{"formula": "GaInS2", "sg": "P3m1", "xc": "PET-MAD-S 1.6+D3(BJ) (machine-learned potential)", "cell volume per atom [A^3/atom]": 23.7}
{"formula": "CuPt-ordered Ga2PAs", "xc": "r²SCAN", "cell volume per atom [A^3/atom]": 21.5}
{"formula": "YbNaS2", "sg": "R-3m", "xc": "SevenNet-l3i5 (machine-learned potential)", "cell volume per atom [A^3/atom]": 23.3, "experiment": "volume = 21.68 Å³/atom (293 K, diffraction)"}
{"formula": "SrBa2Na3P3", "sg": "Amm2", "xc": "MACE-MPA-0 (machine-learned potential)", "cell volume per atom [A^3/atom]": 27.6}
{"formula": "Sc4C3N", "sg": "Pm-3m", "xc": "r2SCAN+D3(BJ)", "cell volume per atom [A^3/atom]": 12.3}
{"formula": "AuW", "sg": "Pm-3m", "xc": "RPBE", "cell volume per atom [A^3/atom]": 17.2}
{"formula": "Ag2LiZn", "sg": "P4/mmm", "xc": "r²SCAN", "cell volume per atom [A^3/atom]": 15.3}
{"formula": "SnPbO2", "sg": "Pmma", "xc": "r2SCAN+rVV10", "cell volume per atom [A^3/atom]": 18.8}
{"formula": "B3P2Sb", "sg": "P3m1", "xc": "PET-OMAD-S (machine-learned potential)", "cell volume per atom [A^3/atom]": 13.5}
{"formula": "Bi2Te2Se", "sg": "P2/m", "xc": "PBE+D3(BJ)", "cell volume per atom [A^3/atom]": 31.8}
{"formula": "SnSi3", "sg": "Fmm2", "xc": "GGA-PBEsol", "cell volume per atom [A^3/atom]": 25.2}
{"formula": "Zr3CN2", "sg": "I4/mmm", "xc": "GGA-PBEsol", "cell volume per atom [A^3/atom]": 12.1}
{"formula": "orthorhombic CV2", "xc": "PET-OMAD-S (machine-learned potential)", "cell volume per atom [A^3/atom]": 10.6, "experiment": "volume = 10.99 Å³/atom (diffraction)"}
{"formula": "SrBaSi2N4", "sg": "Cmc21", "xc": "GGA-PBEsol", "cell volume per atom [A^3/atom]": 14.4}
{"formula": "TiNb5Cr2C4", "sg": "Pm", "xc": "GGA-PBEsol", "cell volume per atom [A^3/atom]": 12.5}
{"formula": "ZrGe2SiO8", "sg": "Pm", "xc": "MACE-MPA-0+D3(BJ) (machine-learned potential)", "cell volume per atom [A^3/atom]": 10.0}
{"formula": "Ga3In2N5", "sg": "C2", "xc": "PET-MAD-S 1.6 (machine-learned potential)", "cell volume per atom [A^3/atom]": 12.9}
{"formula": "Na2PS3", "sg": "C2/m", "xc": "GGA-PBEsol", "cell volume per atom [A^3/atom]": 22.5}
{"formula": "BiSb3Se4Te2", "sg": "Pm", "xc": "r2SCAN+D3(BJ)", "cell volume per atom [A^3/atom]": 29.5}
{"formula": "Mo5Se7Te3", "sg": "Cm", "xc": "PBE+D3(BJ)", "cell volume per atom [A^3/atom]": 21.0}
{"formula": "AlGaB2N4", "sg": "P3m1", "xc": "GGA-PBE", "cell volume per atom [A^3/atom]": 8.6}
{"formula": "diamond cubic silicon", "sg": "Fd-3m", "xc": "Tersoff (force field)", "cell volume per atom [A^3/atom]": 20.0, "experiment": "volume = 20.02 Å³/atom (298 K, diffraction)"}
{"formula": "MgCa3Se4", "sg": "Pm-3m", "xc": "DFT-LDA", "cell volume per atom [A^3/atom]": 23.4}
{"formula": "Al6As5P", "sg": "Cm", "xc": "r²SCAN", "cell volume per atom [A^3/atom]": 22.5}
{"formula": "MgSn5O6", "sg": "Cm", "xc": "PBE+D3(BJ)", "cell volume per atom [A^3/atom]": 17.3}
{"formula": "SiO2", "sg": "Pna21", "xc": "Vashishta (force field)", "cell volume per atom [A^3/atom]": 14.1, "experiment": "SiO2 (P3221): volume = 12.58 Å³/atom (298 K, diffraction)"}
{"formula": "Ba2ZrTiO6", "sg": "P4mm", "xc": "rigid-ion Morse (force field)", "remark": "doubtful", "cell volume per atom [A^3/atom]": 13.8}
{"formula": "MoWTe4", "sg": "Cm", "xc": "PBE+D3(BJ)", "cell volume per atom [A^3/atom]": 24.4}
{"formula": "Co3MgO4", "sg": "C2/m", "xc": "rigid-ion Morse (force field)", "remark": "not the ground state", "cell volume per atom [A^3/atom]": 9.5}
{"formula": "Zr2HfN3", "sg": "P-3m1", "xc": "GGA-PBEsol", "cell volume per atom [A^3/atom]": 11.6}
{"formula": "Pt2SiGe", "sg": "Pmc21", "xc": "GGA-PBE", "cell volume per atom [A^3/atom]": 16.2}
{"formula": "ZnHgSTe", "sg": "P3m1", "xc": "SevenNet-0 (machine-learned potential)", "cell volume per atom [A^3/atom]": 28.5}